DFT results

Task: estimate the hybrid DFT (HSE06) result for PbCsH (P21/m) (with the lattice vectors of CsSnH).
Answer: computed lowest direct band-gap energy E_dir 1.006 eV

Q: What does DFT (r2SCAN) give for GaIn4P3As2 (Imm2) ((001)-plane biaxial strain: -1%)?
A: The computed lowest direct band-gap energy E_dir is 0.616 eV.

Task: estimate the HISS result for CS2 (P42/mnm) (at 4 GPa).
Answer: computed lowest direct band-gap energy E_dir 3.578 eV

Q: What does DD-r2SCANH give for Cs2UO4 (Cmmm) (+1% uniaxial strain along [100])?
A: The computed lowest direct band-gap energy E_dir is 6.009 eV.

Task: estimate the PBEsol+D3(BJ) result for Cu4CaSrO4 (I-4m2) (+6.75% [100]/[001] shear strain) (remark: doubtful: the cells may differ in a second way, such as a distortion that only some of them made, so their differences needn't come from the stated change).
Answer: computed lowest direct band-gap energy E_dir 1.537 eV

Task: estimate the HSE12s result for Al8P3Sb5 (P3m1) (with the lattice vectors of Ga8P3Sb5).
Answer: computed lowest direct band-gap energy E_dir 0.644 eV

Q: What does r2SCANh give for C2H6Cl5SeTa (Cmc21) (+2% biaxial strain in the (001) plane, other dimensions held)?
A: The computed lowest direct band-gap energy E_dir is 3.285 eV.

Q: What does hybrid DFT (HSE06) give for Mg2SiS4 (P-3m1)?
A: The computed lowest direct band-gap energy E_dir is 3.364 eV and the reciprocal of the direction-averaged inverse hole effective mass is 3.208 m_0.

Q: What does hybrid DFT (HSE06) give for Ag5Se2Cl (C2/m)?
A: The computed lowest direct band-gap energy E_dir is 2.375 eV and the reciprocal of the direction-averaged inverse hole effective mass is 0.825 m_0.

Q: What does hybrid DFT (HSE06) give for Cd2SeTe (P-4m2) (+2% uniaxial deformation along [100])?
A: The computed lowest direct band-gap energy E_dir is 1.010 eV.

Task: estimate the DFT (r2SCAN) result for Mg2BeZn2Te5 (I-4m2).
Answer: computed lowest direct band-gap energy E_dir 2.384 eV

Task: estimate the hybrid DFT (HSE06) result for CsAs4N3O6 (P6/mmm) (+1.8% [1-100]/[11-20] shear strain).
Answer: computed lowest direct band-gap energy E_dir 4.464 eV, strain energy 0.706 meV/atom and shear stress σ_s 0.709 GPa

Q: What does HSE06+D3 give for CH4N2Se (Pmc21)?
A: The computed lowest direct band-gap energy E_dir is 4.041 eV.

As measured, C2H8CdI2N4S2 (P21/c) has an optical gap of 3.83 eV (ultraviolet cut-off of the transmission spectrum).
Task: estimate the PBEsol+D3(BJ) result for C2H8CdI2N4S2 (P21/c).
Answer: computed lowest direct band-gap energy E_dir 3.236 eV

Task: estimate the PBEsol0 result for ZnPbSe2 (I-42d).
Answer: computed lowest direct band-gap energy E_dir 2.472 eV

Task: estimate the hybrid DFT (HSE06) result for VRb3Te4 (I-43m).
Answer: computed lowest direct band-gap energy E_dir 1.525 eV, single-crystal elastic constant C11 24.68 GPa, single-crystal elastic constant C12 4.03 GPa and single-crystal elastic constant C44 -3.29 GPa

Q: What does TPSSh give for Rb2Cd2AsBi (P4mm)?
A: The computed lowest direct band-gap energy E_dir is 0.404 eV.

Task: estimate the hybrid DFT (HSE06) result for Cr2CaO5 (P21/m) (remark: not the ground state; doubtful).
Answer: computed lowest direct band-gap energy E_dir 1.138 eV

Q: What does HSE12s give for Sn2Al2AgLiSe8 (Imm2) (+1.5% uniaxial deformation along [001])?
A: The computed lowest direct band-gap energy E_dir is 0.898 eV and the median photon energy of the optical transitions is 5.352 eV.

Q: What does PBE0 give for SnHf4S3Se7 (P3m1) (-0.8% uniaxial deformation along [1-100])?
A: The computed lowest direct band-gap energy E_dir is 2.597 eV.

Q: What does B3LYP give for RuAsSe (P21) (+3% biaxial strain in (001), no Poisson relaxation)?
A: The computed lowest direct band-gap energy E_dir is 2.252 eV.

Q: What does PBE0 give for tetragonal CHN (at p = 2 GPa)?
A: The computed lowest direct band-gap energy E_dir is 8.970 eV.

Q: What does evGW@r2SCAN give for Mg2CdZnS4 (P3m1) (+2.4% biaxial strain in the (0001) plane)?
A: The computed lowest direct band-gap energy E_dir is 3.719 eV.

Task: estimate the r2SCAN+SOC result for Ag2SrS2 (C2/c).
Answer: computed lowest direct band-gap energy E_dir 1.295 eV

Experimentally, YNbO4 (C2/c) has an optical gap of 4.4 eV (at an unstated temperature, from Tauc plots of transmittance, on a single crystal).
Q: What does TASK give for fergusonite yttrium niobate?
A: The computed lowest direct band-gap energy E_dir is 4.896 eV.

Task: estimate the hybrid DFT (HSE06) result for SnAg2CaSSe3 (P1).
Answer: computed lowest direct band-gap energy E_dir 1.286 eV

Q: What does DFT-LDA give for RbIBr (Cm) (with the lattice vectors of CsIBr)?
A: The computed lowest direct band-gap energy E_dir is 1.522 eV.

Task: estimate the HSE06+D3(BJ) result for SnH3BrClF (Pnma).
Answer: computed lowest direct band-gap energy E_dir 4.045 eV and reciprocal of the direction-averaged inverse hole effective mass 2.999 m_0

Task: estimate the r2SCAN+D4 result for C5H4O3 (P21/c) (at p = 4 GPa).
Answer: computed lowest direct band-gap energy E_dir 3.535 eV

Q: What does hybrid DFT (HSE06) give for AlSc3In2N6 (Pm)?
A: The computed lowest direct band-gap energy E_dir is 2.693 eV and the reciprocal of the direction-averaged inverse hole effective mass is 0.429 m_0.

Q: What does DFT (r2SCAN) give for Tl5Br4I (C2/m) ((001)-plane biaxial strain: +1.5%)?
A: The computed lowest direct band-gap energy E_dir is 2.519 eV.

Task: estimate the DFT (r2SCAN) result for Sb7O5F11 (C2) (at 7.5 GPa).
Answer: computed lowest direct band-gap energy E_dir 4.167 eV